Simulation summary

[HSE06@PBE] ordered GaTe0.5Se0.5 (P3m1), two-dimensional crystal, 4 layers: computed smallest direct gap = 1.236 eV [expt.: GaTe0.5Se0.5 (alloy, monoclinic, C2/m): band gap = 1.8 eV (nanostructure, photoluminescence)]
[GGA-PBE] zincblende magnesium selenide (110) surface, 8.4 Å film: computed smallest direct gap = 2.801 eV [expt.: bulk MgSe (zinc blende, F-43m): band gap = 4.05 eV (300 K)]
[DFT-LDA] boron thiophosphate (BPS4) (I-4): computed smallest direct gap = 2.521 eV [expt.: BPS4 (alloy, Ibam): band gap = 3.3 eV (UV-vis-NIR spectroscopy)]
[WC] MgLiAs (110) surface (F-43m), 11.0 Å film: computed smallest direct gap = 1.356 eV
[HSE06 hybrid DFT] CdO (F-43m), (110) surface, 14.6 Å film: computed smallest direct gap = 1.352 eV [expt.: bulk CdO (rocksalt, Fm-3m): smallest direct gap = 2.3 eV (optical band gap)]
[HSE06@PBE] GeP (C2/m), sheet, 3 layers: computed smallest direct gap = 1.265 eV [expt.: bulk GeP (C2/m): band gap = 0.9 eV]
[GGA-PBE] Na2CuInP2 (P-4m2), (001) surface, 21.3 Å film (remark: doubtful: the gap is so narrow that the bands may be crossed or inverted): computed smallest direct gap = 0.053 eV
[HSE06@PBE] GeSnO4 (P21/c), (001) surface, 10.3 Å film: computed smallest direct gap = 2.684 eV
[HSE06 hybrid DFT] ordered AlP0.5Sb0.5 (11-20) surface (R3m), 18.5 Å film: computed smallest direct gap = 1.421 eV
[HSE06@PBE] rhombohedral germanium telluride (11-20) surface, 8.3 Å film: computed smallest direct gap = 1.040 eV
[PBE0@PBE] ordered Mg0.5Zn0.5O (100) surface (Pmn21), 9.9 Å film: computed smallest direct gap = 4.577 eV [expt.: Mg0.5Zn0.5O (alloy, P63mc): band gap = 4.5 eV (film)]
[LAK] thallium monoselenide (TlSe) (I4/mcm), (101) surface plane, 10.3 Å film: computed smallest direct gap = 1.128 eV [expt.: bulk TlSe (I4/mcm): smallest direct gap = 0.99 eV (in the basal plane, polarised optical measurement)]
[HSE06@PBE] LiNO2 (100) surface (Imm2), 9.9 Å film: computed smallest direct gap = 4.667 eV
[vdW-DF-cx] Ge2BiSb3Te8 (Pm), two-dimensional crystal, 1 layer: computed smallest direct gap = 0.577 eV
[HSE06@PBE] AlBNP (P3m1), (11-20) surface, 7.9 Å film: computed smallest direct gap = 2.453 eV
[GGA-PBE] strontium chloride (SrCl2) (Pnnm), (010) surface plane, 16.6 Å film: computed smallest direct gap = 5.150 eV [expt.: bulk SrCl2 (Fm-3m): band gap = 7.5 eV (Cl K and L2)]
[PBE+D4] ordered AlP0.4As0.6 (11-20) surface (R3m), 8.0 Å film: computed smallest direct gap = 1.492 eV
[PBE+D3] LiAlO2 (P41212), (001) surface, 9.4 Å film: computed smallest direct gap = 3.863 eV
[HSE06 hybrid DFT] indium phosphide (InP), (110)-oriented slab, about 8 Å thick: computed smallest direct gap = 1.930 eV
[HSE06@PBE] ZnPbSSe (10-10) surface (P63mc), 10.2 Å film: computed smallest direct gap = 2.027 eV
[DFT-LDA] ordered Na0.5Li2.5P (11-20) surface (P3m1), 4.3 Å film: computed smallest direct gap = 0.613 eV
[r²SCAN+D3(BJ)] GaS (P63mc), sheet, 3 layers: computed smallest direct gap = 2.392 eV [expt.: bulk GaS (P63/mmc): smallest direct gap = 3.05 eV]
[GGA-PBE] rhodium(III) sulfide (Rh2S3) (R-3c), (0001) surface plane, 10.6 Å film: computed smallest direct gap = 0.516 eV [expt.: bulk Rh2S3 (orthorhombic, Pbcn): band gap = 0.8 eV (thermal gap)]
[PBE0@PBE] antifluorite rubidium selenide (110) surface, 23.0 Å film: computed smallest direct gap = 3.161 eV